crystal & space group & case & theory & remark & result & experiment \\
\hline
Gd3Mg3In2Pb & P-62m & - & r²SCAN+rVV10 & - & crystal density 6.94 g cm⁻³; formation energy ΔE$_{cp}$ relative to the most competing phases 44 meV atom⁻¹; E$_{coh}$ 3.43 eV atom⁻¹; electronic density of states at the Fermi level N(E$_F$) 0.36 per eV per atom & - \\
ZnKAs & P6$_3$/mmc & - & HSE06 & - & calculated bandgap 1.24 eV & - \\
Y2InSn3 & Cmmm & - & r²SCAN+rVV10 & - & surface energy γ of the lowest-energy face in its most stable termination 0.92 J/m² & - \\
CsLaCdTe3 & Cmcm & - & HSE06 & - & calculated direct gap E$_g$^dir 2.45 eV & - \\
Mg2Cd3Se5 & Cmc21 & - & r²SCAN+rVV10 & - & crystal density 4.73 g cm⁻³; formation energy ΔE$_{cp}$ relative to the most competing phases 9 meV atom⁻¹; E$_{coh}$ 3.13 eV atom⁻¹ & - \\
(4$\bar{3}$$\bar{1}$1) Pd$_4$La$_3$ surface & R$\bar{3}$ & - & PBEsol & - & vacuum work function 3.08 eV & - \\
ZrCuGe2 & P4/nmm & (112) surface & the study of adsorption in BEEF-vdW (on RPBE's structures) & - & BEEF-vdW ensemble standard deviation of the OH adsorption energy 0.19 eV; σ$_{BEEF}$-vdW(ΔE$_{ads}$(Cl)) 0.15 eV; Bayesian error estimate (BEEF-vdW) for the difference in chlorine and OH adsorption energies 0.07 eV & - \\
Mn$_4$CaO$_8$ & P$\bar{1}$ & - & r²SCAN & - & shear elastic modulus 49 GPa; modulus of elasticity in tension 127 GPa & - \\
CaAs$_2$P & C2/m & - & r²SCAN+rVV10 & - & net spin moment 0.00 Bohr magnetons per atom & - \\
ZrMoO4 & I41/amd & (112) surface & r²SCAN & - & VBM depth below vacuum 5.44 eV & - \\
(001) CdCu$_2$SiSe$_3$S surface & Cm & - & r²SCAN & may be polar & surface energy per unit area 0.96 J/m² & - \\
SbAs$_3$Te$_6$ & Cm & - & r²SCANh & - & calculated bandgap 0.71 eV & - \\
HfGeS & P4/nmm & - & r²SCAN & - & incompressibility 133 GPa & - \\
ordered AuGa$_{0.5}$Al$_{0.5}$Se$_2$ & I$\bar{4}$ & - & QSGW & - & calculated bandgap 1.20 eV & - \\
Bi$_3$LuO$_6$ & R$\bar{3}$ & Bi-site Pb & r²SCAN, against HSE06's band edges & - & donor level below the CBM 2.44 eV; deepest defect level measured from the nearest band edge 1.01 eV; depth of the impurity acceptor level above the top of the valence band 1.01 eV & - \\
zinc(II) sulfate & I$\bar{4}$ & - & a hybrid's calculation of manganese's light (HSE06 ΔSCF on r²SCAN+U's structure, scaled to measurement) & - & photon energy of Mn(II) emission 2.25 eV & - \\
CaRuSi2 & P21/m & (100) surface & the study of adsorption in HSE06+D4 (starting from r²SCAN's structures) & - & HSE06-D4 E$_{ad}$ of H -0.39 eV; HSE06-D4 E$_{ad}$ of N -0.59 eV; E$_{ads}$(H) − E$_{ads}$(N) (HSE06+D4) 0.19 eV & - \\
HfZr2N3 & P-3m1 & (10-11) surface & r²SCAN+rVV10 & - & surface energy per unit area 2.35 J/m² & - \\
scheelite-type calcium wolframate & - & - & r²SCAN's bands and phonons, by Fröhlich's formula & - & larger of the electron and hole Fröhlich coupling constants, using r2SCAN phonons 5.4 & - \\
Nb$_2$Te & P4/nmm & - & r²SCAN+rVV10 & - & elongation of the Wulff shape 1; flatness of the equilibrium crystal habit 4.43; surface area fraction of the dominant form on the equilibrium crystal shape 69 %; average surface energy of the equilibrium crystal shape 0.56 J/m²; formation energy of a 5 nm nanoparticle -0.208 eV atom⁻¹; sphericity of the Wulff shape 0.66 & - \\
DyMoO4Br & P-1 & (010) surface & r²SCAN & - & E$_{ad}$ (intact H$_2$, r2SCAN) -0.15 eV & - \\
n = 3 Ruddlesden-Popper Mn$_3$Ca$_4$O$_{10}$ & - & - & r²SCAN+U & - & formation enthalpy -2.64 eV atom⁻¹ & - \\
SnCu$_3$ & P6$_3$/mmc & - & r²SCAN & - & crystal density 9.15 g cm⁻³; formation energy ΔE$_{cp}$ relative to the most competing phases 25 meV atom⁻¹; E$_{coh}$ 3.70 eV atom⁻¹; electronic density of states at the Fermi level N(E$_F$) 0.24 per eV per atom & SnCu3 (orthorhombic Cu3Ti type, Pmmn): density = 8.9 g/cm³ \\
Zn$_{15}$CaGe$_{16}$O$_{48}$ & R3 & - & r²SCANh & - & calculated bandgap 4.30 eV & - \\
Sr$_2$Si$_5$N$_8$ & Pmn2$_1$ & neutral N vacancy defect, nitrogen-rich environment & r²SCANh & - & E$_f$ 4.75 eV & - \\
V$_5$Sr$_3$O$_{12}$ & Ia$\bar{3}$d & - & r²SCAN+U & - & net spin moment 0.35 Bohr magnetons per atom & - \\
Ag$_2$SiS$_3$ & P2$_1$/c & - & r²SCAN+rVV10 & - & crystal density 4.50 g cm⁻³; formation energy ΔE$_{cp}$ relative to the most competing phases 7 meV atom⁻¹; E$_{coh}$ 3.84 eV atom⁻¹ & density = 4.3988 g/cm³ (monoclinic, calculated from X-ray cell) \\
Y2CTe & R-3m & - & r²SCAN & - & incompressibility 91 GPa & - \\
Sc4As3Se & Cmmm & (010) surface & RPBE & - & oxygen adsorption energy calculated with the RPBE functional 0.35 eV & - \\
TiTaCu & P4/nmm & (001) surface & RPBE & - & hydrogen adsorption energy calculated with the RPBE functional -0.46 eV; energy of adsorption of OH (GGA-RPBE) -0.811 eV; E$_{ads}$(H) − E$_{ads}$(OH) (RPBE) 0.35 eV & - \\
Zn$_{16}$AgTl$_{15}$Li$_{16}$S$_{32}$ & P1 & - & r²SCANh & - & calculated bandgap 2.78 eV & - \\
BaWTeO5F2 & P21/c & - & r²SCAN & - & crystal density 6.17 g cm⁻³; formation energy ΔE$_{cp}$ relative to the most competing phases -13 meV atom⁻¹; E$_{coh}$ 5.34 eV atom⁻¹ & - \\